## Na2CoFeO4 [P-3m1]
SevenNet-0 (machine-learned potential) results
stiffness matrix element C44: 23.96 GPa
Poisson's ratio (Hill): 0.325
polycrystalline P-wave velocity: 5.793 km s⁻¹
transverse wave speed c_T in a polycrystalline solid: 2.952 km s⁻¹
elastic Debye temperature θ_D: 444.1 K

## wurtzite HgTe [P63mc]
PBEsol results
remark: doubtful
stiffness matrix element C44: 11.25 GPa
Poisson's ratio (Hill): 0.357
polycrystalline P-wave velocity: 2.744 km s⁻¹
transverse wave speed c_T in a polycrystalline solid: 1.294 km s⁻¹
elastic Debye temperature θ_D: 133.1 K
observed: HgTe (F-43m): Poisson's ratio 0.344 (isotropic average of measured elastic constants), longitudinal speed of sound 2.76 km/s (298 K); HgTe (zinc blende, F-43m): Debye temperature 142 K (from elastic constants)

## CSi5 [P3m1]
GFN1-xTB (tight binding) results
stiffness matrix element C44: 45.05 GPa
Poisson's ratio (Hill): 0.293
Vickers hardness (empirical model): 6.636 GPa
polycrystalline P-wave velocity: 8.075 km s⁻¹
transverse wave speed c_T in a polycrystalline solid: 4.366 km s⁻¹
elastic Debye temperature θ_D: 550.5 K

## Ti4MoCN4 [R3m]
PET-OMat-S (machine-learned potential) results
stiffness matrix element C44: 151.4 GPa
Poisson's ratio (Hill): 0.274
polycrystalline P-wave velocity: 8.807 km s⁻¹
transverse wave speed c_T in a polycrystalline solid: 4.915 km s⁻¹
elastic Debye temperature θ_D: 760.9 K

## TiYAl2O6 [P4/mmm]
MACE-MPA-0 (machine-learned potential) results
stiffness matrix element C44: 75.55 GPa
Poisson's ratio (Hill): 0.281
polycrystalline P-wave velocity: 8.517 km s⁻¹
transverse wave speed c_T in a polycrystalline solid: 4.699 km s⁻¹
elastic Debye temperature θ_D: 725.1 K

## wurtzite indium arsenide
GFN1-xTB (tight binding) results
stiffness matrix element C44: 11.27 GPa
Poisson's ratio (Hill): 0.373
Vickers hardness (empirical model): 2.215 GPa
polycrystalline P-wave velocity: 3.599 km s⁻¹
transverse wave speed c_T in a polycrystalline solid: 1.618 km s⁻¹
elastic Debye temperature θ_D: 178.7 K
observed: InAs (F-43m): Poisson's ratio 0.3, longitudinal speed of sound 4.2 km/s, transverse speed of sound 2.35 km/s, Debye temperature 248 K; InAs (sphalerite, F-43m): Vickers hardness 3.3 GPa

## CaScSi [P4/nmm]
MACE-MPA-0 (machine-learned potential) results
stiffness matrix element C44: 32.06 GPa
Poisson's ratio (Hill): 0.236
polycrystalline P-wave velocity: 5.718 km s⁻¹
transverse wave speed c_T in a polycrystalline solid: 3.361 km s⁻¹
elastic Debye temperature θ_D: 383.2 K

## Sn3Ge2Si [P3m1]
GFN1-xTB (tight binding) results
stiffness matrix element C44: 20.13 GPa

## Mn (manganese) [Fm-3m]
LDA results
stiffness matrix element C44: 197.3 GPa

## InGaAlAs3 [P3m1]
GFN1-xTB (tight binding) results
stiffness matrix element C44: 13.93 GPa
Poisson's ratio (Hill): 0.361
Vickers hardness (empirical model): 2.789 GPa
polycrystalline P-wave velocity: 4.094 km s⁻¹
transverse wave speed c_T in a polycrystalline solid: 1.909 km s⁻¹
elastic Debye temperature θ_D: 222.4 K

## BaSrH4 [P4/mmm]
PET-MAD-S 1.6 (machine-learned potential) results
stiffness matrix element C44: 31.30 GPa
Poisson's ratio (Hill): 0.148
polycrystalline P-wave velocity: 4.490 km s⁻¹
transverse wave speed c_T in a polycrystalline solid: 2.887 km s⁻¹
elastic Debye temperature θ_D: 356.2 K

## Se (selenium) [P3121]
LDA results
stiffness matrix element C44: 54.14 GPa
Poisson's ratio (Hill): 0.245
polycrystalline P-wave velocity: 3.870 km s⁻¹
transverse wave speed c_T in a polycrystalline solid: 2.249 km s⁻¹
elastic Debye temperature θ_D: 259.2 K
observed: C44 18.3 GPa (single crystal), Poisson's ratio 0.27, longitudinal speed of sound 3350 m/s, or 3.35 km/s (293 K), Debye temperature 150 K (hexagonal); Se (amorphous): transverse speed of sound 0.96 km/s (290 K)

## w-indium nitride
PBE+D3(BJ) results
remark: doubtful
stiffness matrix element C44: 44.31 GPa
Poisson's ratio (Hill): 0.327
Vickers hardness (empirical model): 7.578 GPa
polycrystalline P-wave velocity: 5.366 km s⁻¹
transverse wave speed c_T in a polycrystalline solid: 2.721 km s⁻¹
elastic Debye temperature θ_D: 362.0 K
observed: Knoop hardness 1140 kgf/mm² (wurtzite), Debye temperature 660 K (298 K); InN (P63mc): C44 55 GPa (film, grazing-incidence inelastic x-ray scattering)

## HfZrSiGeO8 [I-4m2]
SevenNet-0 (machine-learned potential) results
stiffness matrix element C44: 76.70 GPa
Poisson's ratio (Hill): 0.312
polycrystalline P-wave velocity: 7.270 km s⁻¹
transverse wave speed c_T in a polycrystalline solid: 3.797 km s⁻¹
elastic Debye temperature θ_D: 558.7 K

## face-centered cubic ruthenium
PBEsol results
stiffness matrix element C44: 276.1 GPa
Poisson's ratio (Hill): 0.243
polycrystalline P-wave velocity: 7.027 km s⁻¹
transverse wave speed c_T in a polycrystalline solid: 4.093 km s⁻¹
elastic Debye temperature θ_D: 569.7 K
observed: Ru (P63/mmc): longitudinal speed of sound 6.78 km/s (single crystal, 295 K), Debye temperature 600 K (0 K); Ru (hcp, P63/mmc): Poisson's ratio 0.25 (298 K, annealed), transverse speed of sound 3740 m/s

## BaAgBi [P63/mmc]
r²SCAN results
stiffness matrix element C44: 21.84 GPa
Poisson's ratio (Hill): 0.235
polycrystalline P-wave velocity: 3.061 km s⁻¹
transverse wave speed c_T in a polycrystalline solid: 1.802 km s⁻¹
elastic Debye temperature θ_D: 184.4 K
observed: Debye temperature 173 K (single crystal, calorimetric, low-temperature Cp/T fit with T^3 and T^5 terms)

## Mn2Ni [I4/mmm]
MEAM (force field) results
remark: not the ground state
stiffness matrix element C44: 61.60 GPa
Poisson's ratio (Hill): 0.345
polycrystalline P-wave velocity: 5.276 km s⁻¹
transverse wave speed c_T in a polycrystalline solid: 2.566 km s⁻¹
elastic Debye temperature θ_D: 375.0 K

## InNa2AgO2 [I4mm]
PBEsol results
remark: doubtful
stiffness matrix element C44: 5.67 GPa
Poisson's ratio (Hill): 0.354
polycrystalline P-wave velocity: 3.414 km s⁻¹
transverse wave speed c_T in a polycrystalline solid: 1.623 km s⁻¹
elastic Debye temperature θ_D: 211.9 K

## CaMgFe4O8 [R3m]
PET-OMat-S (machine-learned potential) results
stiffness matrix element C44: 63.14 GPa
Poisson's ratio (Hill): 0.293
polycrystalline P-wave velocity: 7.460 km s⁻¹
transverse wave speed c_T in a polycrystalline solid: 4.036 km s⁻¹
elastic Debye temperature θ_D: 589.1 K

## HfTaNb2N4 [R-3m]
MACE-MPA-0 (machine-learned potential) results
stiffness matrix element C44: 144.6 GPa

## CaSc2SnO6 [R-3]
SevenNet-l3i5 (machine-learned potential) results
stiffness matrix element C44: 53.43 GPa
Poisson's ratio (Hill): 0.273
polycrystalline P-wave velocity: 7.031 km s⁻¹
transverse wave speed c_T in a polycrystalline solid: 3.931 km s⁻¹
elastic Debye temperature θ_D: 546.0 K

## V10Sn3Si3 [P-62m]
SevenNet-0 (machine-learned potential) results
stiffness matrix element C44: 45.68 GPa
Poisson's ratio (Hill): 0.350
polycrystalline P-wave velocity: 5.682 km s⁻¹
transverse wave speed c_T in a polycrystalline solid: 2.728 km s⁻¹
elastic Debye temperature θ_D: 368.8 K

## B2NAs [P3m1], on the lattice of B2NP
PET-OMat-S (machine-learned potential) results
stiffness matrix element C44: 122.9 GPa

## face-centered cubic copper
optB88-vdW results
stiffness matrix element C44: 72.62 GPa
observed: C44 75 GPa (cubic, single crystal, 298 K)

## CuPt-ordered Ga2PAs, on the lattice of Al2PAs
GFN1-xTB (tight binding) results
stiffness matrix element C44: 33.57 GPa
Poisson's ratio (Hill): 0.319
polycrystalline P-wave velocity: 5.481 km s⁻¹
transverse wave speed c_T in a polycrystalline solid: 2.826 km s⁻¹
elastic Debye temperature θ_D: 339.0 K

## MgHgTe2 [P3m1]
MACE-MPA-0 (machine-learned potential) results
stiffness matrix element C44: 11.05 GPa
Poisson's ratio (Hill): 0.328
polycrystalline P-wave velocity: 3.046 km s⁻¹
transverse wave speed c_T in a polycrystalline solid: 1.540 km s⁻¹
elastic Debye temperature θ_D: 155.9 K

## Cr2HfCN2 [P3m1]
MACE-MPA-0 (machine-learned potential) results
stiffness matrix element C44: 5.15 GPa
Poisson's ratio (Hill): 0.413

## rocksalt lanthanum monosulfide [Fm-3m]
r²SCAN results
stiffness matrix element C44: 24.62 GPa
Poisson's ratio (Hill): 0.285
polycrystalline P-wave velocity: 5.019 km s⁻¹
transverse wave speed c_T in a polycrystalline solid: 2.754 km s⁻¹
elastic Debye temperature θ_D: 310.7 K
observed: Debye temperature 276 K (NaCl type, calorimetric, from specific heat at helium temperatures)

## rutile titanium dioxide [P42/mnm]
MACE-MPA-0 (machine-learned potential) results
stiffness matrix element C44: 108.9 GPa
Poisson's ratio (Hill): 0.278
observed: C44 124 GPa (rutile, 298 K), Poisson's ratio 0.27 (rutile, ceramic, fully dense)

## WSiC2 [P3m1]
PET-MAD-S 1.6 (machine-learned potential) results
stiffness matrix element C44: 71.69 GPa
Poisson's ratio (Hill): 0.307
polycrystalline P-wave velocity: 6.697 km s⁻¹
transverse wave speed c_T in a polycrystalline solid: 3.532 km s⁻¹
elastic Debye temperature θ_D: 521.9 K

## B4N3P [P-6m2]
GFN1-xTB (tight binding) results
remark: doubtful: it relaxed to a cell whose proportions differ from the given one's by over 8%
stiffness matrix element C44: 2.96 GPa
Poisson's ratio (Hill): 0.327

## Ta2MoN3 [P-6]
PET-OMat-S (machine-learned potential) results
stiffness matrix element C44: 161.8 GPa